Calculated properties

* Sr2SnTe3 [P-3m1]: PBEsol volume 34.7 Å³/atom
* Au3Ni4In2 [C2/m], +2% biaxial strain in the (001) plane: PBEsol density of states N(E) averaged over approximately EF ± 0.2 eV 0.611 states/eV per atom, energy relative to the unstrained structure 8.877 meV atom⁻¹, direction-averaged in-plane stress σip (positive for tension) 4.588 GPa
* beta-indium monoselenide: GW (G0W0 from PBE) calculated lowest direct band-gap energy E_dir 1.095 eV [expt.: band gap 1.28 eV]
* Ag8CuBi3 [P3m1]: MS-B86bl volume 20.8 Å³/atom